ordered Sn0.75Ge0.25Te in Fmmm, No. 69
functional: DFT-PBEsol
theoretical density: 6.585 g/cm3
nearest-neighbor distance averaged over all atoms: 3.057 angstrom

Cu2SrSe4 in I41/a, No. 88
functional: DFT-r2SCAN
theoretical density: 5.135 g/cm3
nearest-neighbor distance averaged over all atoms: 2.456 angstrom
lattice constant c: 11.42 angstrom
average Se-site bond length (2 nearest neighbors): 2.376 angstrom

In2Zr5N3 in R-3m, No. 166
functional: DFT-r2SCAN
theoretical density: 7.390 g/cm3
nearest-neighbor distance averaged over all atoms: 2.450 angstrom
lattice parameter along the a axis: 3.269 angstrom
lattice constant c: 53.02 angstrom
average distance from the Zr site to the atoms in its nearest-neighbour shell: 2.286 angstrom

Co5Rh in P-62m, No. 189
functional: DFT-r2SCAN
theoretical density: 9.723 g/cm3
nearest-neighbor distance averaged over all atoms: 2.499 angstrom
lattice parameter along the a axis: 4.391 angstrom
lattice constant c: 4.066 angstrom
average Rh-site bond length (12 nearest neighbors): 2.534 angstrom

Cu2CdSrAs2 in P-3m1, No. 164
functional: DFT-r2SCAN
theoretical density: 6.673 g/cm3
nearest-neighbor distance averaged over all atoms: 2.636 angstrom
lattice parameter along the a axis: 4.198 angstrom
lattice constant c: 7.778 angstrom
average Cd-site bond length (12 nearest neighbors): 2.943 angstrom

cadmium orthosilicate (Cd2SiO4) in Pbam, No. 55
functional: DFT-r2SCAN
theoretical density: 6.913 g/cm3
nearest-neighbor distance averaged over all atoms: 1.939 angstrom
lattice parameter along the a axis: 5.449 angstrom
unit-cell edge length b: 9.587 angstrom
lattice constant c: 2.915 angstrom
average Si-site bond length (6 nearest neighbors): 1.844 angstrom

ordered PbS0.5Se0.5 in P4/nmm, No. 129
functional: r²SCAN+rVV10
theoretical density: 7.880 g/cm3
nearest-neighbor distance averaged over all atoms: 2.979 angstrom
lattice parameter along the a axis: 4.275 angstrom
lattice constant c: 12.12 angstrom
average Pb-site bond length (3 nearest neighbors): 3.005 angstrom

AlMoNbC in P-3m1, No. 164
functional: DFT-r2SCAN
theoretical density: 6.825 g/cm3
nearest-neighbor distance averaged over all atoms: 2.302 angstrom
lattice parameter along the a axis: 3.063 angstrom
lattice constant c: 13.65 angstrom
average Al-site bond length (12 nearest neighbors): 2.939 angstrom

Ni4PdMnFe2 in P4/mmm, No. 123
functional: DFT-PBEsol
theoretical density: 9.255 g/cm3
nearest-neighbor distance averaged over all atoms: 2.499 angstrom
lattice parameter along the a axis: 3.571 angstrom
lattice constant c: 7.144 angstrom
average Mn-site bond length (12 nearest neighbors): 2.502 angstrom

fcc argon
functional: HSE06+D3
theoretical density: 1.559 g/cm3
experiment: density 1.771 g/cm³ (fcc, 0 K)

ZrFr2H6 in P-3m1, No. 164
functional: DFT-HSE06
theoretical density: 4.640 g/cm3
nearest-neighbor distance averaged over all atoms: 2.279 angstrom
lattice parameter along the a axis: 6.630 angstrom
lattice constant c: 5.108 angstrom
average Zr-site bond length (6 nearest neighbors): 1.990 angstrom

cassiterite (tin(IV) oxide)
functional: DFT-HSE06
theoretical density: 6.922 g/cm3
nearest-neighbor distance averaged over all atoms: 2.060 angstrom
lattice parameter along the a axis: 4.759 angstrom
lattice constant c: 3.193 angstrom
minimum nearest-neighbour distance for Sn: 2.060 angstrom
experiment: density 6.85 g/cm³ (rutile), a = 4.718, c = 3.161 Å (cassiterite)

Bi2SnHf6 in P-62m, No. 189, P-62m ordered phase, 42% dissimilar pairs
functional: DFT-r2SCAN
theoretical density: 13.01 g/cm3
nearest-neighbor distance averaged over all atoms: 2.916 angstrom
lattice parameter along the a axis: 7.706 angstrom
lattice constant c: 7.981 angstrom

C14H8O2 in P21/c, No. 14
functional: r²SCAN+D3(BJ)
theoretical density: 1.470 g/cm3
nearest-neighbor distance averaged over all atoms: 1.179 angstrom
average O-site bond length (2 nearest neighbors): 1.374 angstrom

BiSnCu2 in P3m1, No. 156
functional: DFT-r2SCAN
theoretical density: 9.430 g/cm3
nearest-neighbor distance averaged over all atoms: 2.640 angstrom
lattice parameter along the a axis: 4.250 angstrom
lattice constant c: 20.48 angstrom

HgMg3SSe3 in Pm, No. 6
functional: DFT-HSE06
theoretical density: 4.314 g/cm3
nearest-neighbor distance averaged over all atoms: 2.528 angstrom
lattice parameter along the a axis: 6.829 angstrom
unit-cell edge length b: 4.213 angstrom
lattice constant c: 7.258 angstrom
lattice parameter β (conventional cell): 90.01 deg

Au5PS4Cl2 in Cm, No. 8
functional: DFT-PBEsol
theoretical density: 7.612 g/cm3
lattice constant c: 7.465 angstrom
lattice parameter β (conventional cell): 94.80 deg

Sc2SSe2 in R3m
functional: r²SCAN+D3(BJ)
theoretical density: 4.019 g/cm3
nearest-neighbor distance averaged over all atoms: 2.597 angstrom
lattice parameter along the a axis: 3.815 angstrom
lattice constant c: 27.53 angstrom
average Sc-site bond length (6 nearest neighbors): 2.688 angstrom

CaCu2Al in R-3m
functional: DFT-PBEsol
theoretical density: 4.281 g/cm3
nearest-neighbor distance averaged over all atoms: 2.551 angstrom
lattice parameter along the a axis: 4.206 angstrom
lattice constant c: 14.75 angstrom
average Ca-site bond length (14 nearest neighbors): 3.256 angstrom

RuK4O4 in C2/m, No. 12
functional: DFT-r2SCAN
theoretical density: 3.164 g/cm3
nearest-neighbor distance averaged over all atoms: 2.239 angstrom
lattice parameter along the a axis: 9.123 angstrom
unit-cell edge length b: 6.280 angstrom
lattice constant c: 6.111 angstrom
lattice parameter β (conventional cell): 105.5 deg

Y5S6 in C2/m, No. 12
functional: DFT-r2SCAN
theoretical density: 4.212 g/cm3
nearest-neighbor distance averaged over all atoms: 2.743 angstrom
lattice parameter along the a axis: 6.760 angstrom
unit-cell edge length b: 11.70 angstrom
lattice constant c: 6.737 angstrom
lattice parameter β (conventional cell): 109.5 deg

chromium diarsenide (CrAs2) in Pa-3, No. 205
functional: DFT-r2SCAN
theoretical density: 5.913 g/cm3
nearest-neighbor distance averaged over all atoms: 2.456 angstrom
lattice parameter along the a axis: 6.098 angstrom
minimum nearest-neighbour distance for Cr: 2.551 angstrom

CoIrGe2Si2 in R-3m, No. 166
functional: DFT-r2SCAN
theoretical density: 8.435 g/cm3
nearest-neighbor distance averaged over all atoms: 2.358 angstrom
lattice parameter along the a axis: 3.902 angstrom
lattice constant c: 20.27 angstrom
average Co-site bond length (8 nearest neighbors): 2.354 angstrom

InLi2BS4 in Aem2, No. 39
functional: DFT-PBEsol
theoretical density: 2.984 g/cm3
nearest-neighbor distance averaged over all atoms: 2.100 angstrom
lattice parameter along the a axis: 7.844 angstrom
unit-cell edge length b: 7.875 angstrom
lattice constant c: 9.649 angstrom

AlCo3W2 in P4/mmm, No. 123
functional: DFT-r2SCAN
theoretical density: 12.86 g/cm3
nearest-neighbor distance averaged over all atoms: 2.521 angstrom
lattice parameter along the a axis: 2.684 angstrom
lattice constant c: 10.24 angstrom
average W-site bond length (14 nearest neighbors): 2.759 angstrom

PbHf3C2 in P63/mmc, No. 194
functional: DFT-r2SCAN
theoretical density: 13.25 g/cm3
nearest-neighbor distance averaged over all atoms: 2.406 angstrom
lattice parameter along the a axis: 3.341 angstrom
lattice constant c: 19.88 angstrom
average Pb-site bond length (12 nearest neighbors): 3.238 angstrom
experiment: a = 3.336, c = 19.766 Å (polycrystal, Rietveld refinement)

Sn7S3SeTe3 in R3m, No. 160
functional: DFT-r2SCAN
theoretical density: 5.768 g/cm3
nearest-neighbor distance averaged over all atoms: 2.918 angstrom
lattice parameter along the a axis: 4.289 angstrom
lattice constant c: 75.31 angstrom
average Sn-site bond length (6 nearest neighbors): 3.067 angstrom

CdPb4S3Se2 in I4/mmm, No. 139
functional: DFT-r2SCAN
theoretical density: 7.359 g/cm3
nearest-neighbor distance averaged over all atoms: 2.772 angstrom
lattice parameter along the a axis: 4.268 angstrom
lattice constant c: 29.61 angstrom
average Cd-site bond length (6 nearest neighbors): 2.910 angstrom

Ag3Sn2 in C2/m
functional: DFT-r2SCAN
theoretical density: 8.595 g/cm3
nearest-neighbor distance averaged over all atoms: 2.811 angstrom
lattice parameter along the a axis: 9.335 angstrom
unit-cell edge length b: 5.622 angstrom
lattice constant c: 4.646 angstrom
lattice parameter β (conventional cell): 117.2 deg

Sc2In2N3F3 in C2
functional: DFT-r2SCAN
theoretical density: 5.104 g/cm3
nearest-neighbor distance averaged over all atoms: 2.090 angstrom
lattice parameter along the a axis: 10.61 angstrom
unit-cell edge length b: 5.185 angstrom
lattice constant c: 5.843 angstrom
lattice parameter β (conventional cell): 122.1 deg

AlB2N2P in P3m1
functional: DFT-r2SCAN
theoretical density: 3.144 g/cm3
nearest-neighbor distance averaged over all atoms: 1.710 angstrom
lattice parameter along the a axis: 2.975 angstrom
lattice constant c: 14.82 angstrom
average distance from the Al site to the atoms in its nearest-neighbour shell: 1.845 angstrom

ordered Mg0.5Zn0.5Se in Pmc21, No. 26
functional: DFT-HSE06
theoretical density: 4.161 g/cm3
nearest-neighbor distance averaged over all atoms: 2.495 angstrom
lattice parameter along the a axis: 4.113 angstrom
unit-cell edge length b: 7.153 angstrom
lattice constant c: 6.718 angstrom
average Mg-site bond length (4 nearest neighbors): 2.565 angstrom